Computed values

PBEsol gives Ag2TaNbO6 (space group R3) a density of 8.124 g/cm³, a mean distance to the nearest neighbour of 2.023 Å, a lattice constant a of 5.475 Å, a lattice constant c of 13.83 Å and a mean distance from the Ag site to its 6 nearest neighbours of 2.563 Å. Experiment gives KCl (sylvite, Fm-3m) a density of 2 g/cm³. PBE gives B2 KCl a density of 2.194 g/cm³, a mean distance to the nearest neighbour of 3.321 Å, a lattice constant a of 3.835 Å and a shortest distance from K to another atom of 3.321 Å. When CsCaI3 (Pnma) is measured, the density is 4.1 g/cm³ (single crystal) and a = 8.623, b = 12.282, c = 8.555 Å (on the paper's own axes). PBEsol predicts that orthorhombic CsCaI₃ has a density of 4.331 g/cm³, a mean distance to the nearest neighbour of 3.224 Å, a lattice constant a of 10.49 Å, a lattice constant b of 4.640 Å, a lattice constant c of 17.45 Å and a mean distance from the Cs site to its 8 nearest neighbours of 3.880 Å. In the lab, TiRh (Pm-3m) shows a = 3.126 Å (CsCl type, 1273 K, X-ray diffraction). In the lab, TiRh (phase not stated) shows a density of 8.31 g/cm³. PBE gives B2 TiRh (space group Pm-3m) a density of 8.325 g/cm³, a mean distance to the nearest neighbour of 2.693 Å, a lattice constant a of 3.110 Å and a mean distance from the Ti site to its 8 nearest neighbours of 2.693 Å. LDA gives Sr2HfPbO6 (space group Amm2) a density of 7.728 g/cm³, a mean distance to the nearest neighbour of 2.149 Å, a lattice constant a of 8.247 Å, a lattice constant b of 5.844 Å, a lattice constant c of 5.858 Å and a mean distance from the Pb site to its 4 nearest neighbours of 2.086 Å. PBEsol predicts that orthorhombic ordered In₀.₇₅Ga₀.₂₅Sb₀.₂₅As₀.₇₅ (space group Pmm2) has a density of 5.579 g/cm³, a mean distance to the nearest neighbour of 2.610 Å, a lattice constant a of 4.305 Å, a lattice constant b of 4.312 Å, a lattice constant c of 12.20 Å and a mean distance from the Sb site to its 4 nearest neighbours of 2.770 Å. Measurements on SrFCl (P4/nmm) find a = 4.126, c = 6.958 Å. PBEsol gives matlockite-type SrFCl a density of 4.092 g/cm³, a mean distance to the nearest neighbour of 2.666 Å, a lattice constant a of 4.085 Å, a lattice constant c of 6.909 Å and a mean distance from the Sr site to its 4 nearest neighbours of 2.471 Å. PBEsol gives rhombohedral GaB₆P₇ (space group R3m) a density of 3.328 g/cm³, a mean distance to the nearest neighbour of 1.980 Å, a lattice constant a of 3.256 Å, a lattice constant c of 57.27 Å and a mean distance from the B site to its 4 nearest neighbours of 1.979 Å.